Simulation summary

Compound; Space group; Case; Theory; Remark; Result; measured
Cs2Rb3LiF6; C2; -; MS0; -; computed VBM–CBM gap 5.6 eV; -
cubic Zr2RuPd; Fm-3m, No. 225; -; PBEsol; -; lowest zone-center optical phonon frequency (negative if imaginary) 108.5 1/cm; -
NbWSe3Te; P3m1; -; r²SCAN+D3(BJ); -; formation energy from the elements -0.6 eV/atom; -
trigonal CaNi2InZn2; P-3m1, No. 164; on the lattice of CaNi2AgZn2; r2SCAN; -; lowest zone-center optical phonon frequency (negative if imaginary) 103.5 1/cm; -
hexagonal SrTe; P6_3/mmc, No. 194; at 3 GPa; PBEsol; -; computed lowest direct band-gap energy E_dir 1.704 eV; SrTe (Fm-3m) at ambient pressure: smallest direct gap 3.6 eV (optical spectroscopy)
PbCd4Se5; I-4; -; r2SCAN; -; V/N 31 Å3/atom; -
tetragonal InCuHgSiS4; I-4, No. 82; -; PBEsol; -; lowest zone-center optical phonon frequency (negative if imaginary) 19.47 1/cm; -
monoclinic ordered Sn0.5Si0.5C; Cm, No. 8; -; BEEF-vdW; -; V/N 14 Å3/atom; -
TlSe-type In0.5Ga0.5Te; I4/mcm, No. 140; +1% biaxial strain in the (110) plane; HSE06; -; "computed lowest direct band-gap energy E_dir 0.263 eV; strain-induced change in total energy 0.919 meV/atom; average in-plane stress (tensile positive) 0.532 GPa"; -
CrB-type VB; -; -2.4% uniaxial strain along [010]; PBEsol+DMFT; -; "highest long-lived on-site d-electron moment in the paramagnetic (PM) phase 0.094 μB; largest instantaneous d-shell moment m_inst 1.760 μB; quasiparticle mass renormalisation 1.172"; -
tetragonal BaAlAgGe2; I-4m2, No. 119; -; r²SCAN+D3(BJ); -; formation energy from the elements -0.4 eV/atom; -
tetragonal KGaGeS4; I-4, No. 82; -; PET-OMAD-S+D3(BJ) (machine-learned potential); -; formation energy from the elements -0.8 eV/atom; -
cubic TiVRhGa; F-43m, No. 216; -; PBEsol; -; "electronic DOS in a window of about ±0.4 eV centered on the Fermi energy 0.413 states/eV per atom; spin polarisation in the vicinity of the Fermi level -55.26 %; highest spin moment of any atom 2.217 μB"; -
rhombohedral SrCO3; R3m, No. 160; +2% uniaxial strain along [1-100]; HSE12s; without LO-TO splitting; ω_max(Γ) 1526 1/cm; unstrained SrCO3 (Pnma): highest zone-centre phonon 1546 cm⁻¹ (298 K, Raman spectroscopy)
tetragonal Mg3Pt2Au; P4/mmm, No. 123; -; PBEsol; -; B_0 119 GPa; -
hexagonal ScTe; P6_3/mmc, No. 194; +1.6% biaxial strain in the (0001) plane; PET-OMat-S (machine-learned potential); -; V/N 26 Å3/atom; unstrained ScTe (P63/mmc): volume 24.71 Å³/atom (293 K, diffraction)
BaRh2GaAs; I4mm; -; HSE06; without LO-TO splitting; ω_max(Γ) 267 1/cm; -
tetragonal TaRu3; I4/mmm, No. 139; -; LDA; -; "electronic DOS in a window of about ±0.2 eV centered on the Fermi energy 1.042 states/eV per atom; average Fermi velocity 4.480 10⁵ m/s"; -
rhombohedral MgZn6Te7; R3m, No. 160; -; PBEsol; -; formation energy from the elements -0.5 eV/atom; -
orthorhombic ordered NaAl0.5In0.5H4; Amm2, No. 38; -; PBEsol+D3(BJ); -; CBM effective mass 0.66 mₑ; -
RhAsSe; P213; -; PET-MAD-S 1.6 (machine-learned potential); -; V/N 18 Å3/atom; -
Cu4Zn2Al; I4/mmm; -; HSE06; doubtful: it includes the strain energy of another functional's geometry; formation energy from the elements 0.0 eV/atom; -
tetragonal SrHfO3; I4/mcm; -1.5% biaxial strain in the (110) plane; LC-ωPBE; -; computed VBM–CBM gap 11.3 eV; unstrained SrHfO3 (cubic perovskite, Pm-3m): band gap 6.1 eV
orthorhombic Ta2SiC; Immm, No. 71; -; HSE06; without LO-TO splitting; ω_max(Γ) 779 1/cm; -
orthorhombic ordered Sn0.25Si0.5Ge0.25; Imm2, No. 44; -; PBEsol; -; formation energy from the elements 0.1 eV/atom; -
2H-NbS2; -; -; rev-vdW-DF2; -; V/N 19 Å3/atom; -
tetragonal LaLuScCu3; I4/mmm, No. 139; -; MACE-MPA-0 (machine-learned potential); -; formation energy from the elements -0.2 eV/atom; -
BaPdIn; P-6m2; -; PET-MAD-S 1.6 (machine-learned potential); -; "elastic stiffness c44 18.38 GPa; Poisson's ratio (Voigt–Reuss–Hill average) 0.403"; -
tetragonal Mg4PdAl; I422, No. 97; -; PET-OMAD-S (machine-learned potential); -; V/N 19 Å3/atom; -
orthorhombic Sc2HfO2; Immm, No. 71; -; MACE-MPA-0 (machine-learned potential); without LO-TO splitting; ω_max(Γ) 401 1/cm; -
orthorhombic Hf2ZrNbN4; Pmmm, No. 47; -; r2SCAN; -; "theoretical density 10.78 g/cm^3; mean nearest-neighbor separation 2.246 Å; cell parameter a 3.191 Å; unit cell dimension b 4.514 Å; c-axis lattice parameter 6.384 Å; mean distance between the niobium site and the 6 closest atoms 2.258 Å"; -
tetragonal NiAlCu2; I-4m2, No. 119; -; r2SCAN; -; "theoretical density 7.588 g/cm^3; mean nearest-neighbor separation 2.526 Å; cell parameter a 3.651 Å; c-axis lattice parameter 6.985 Å; mean distance between the aluminum site and the 12 closest atoms 2.545 Å"; -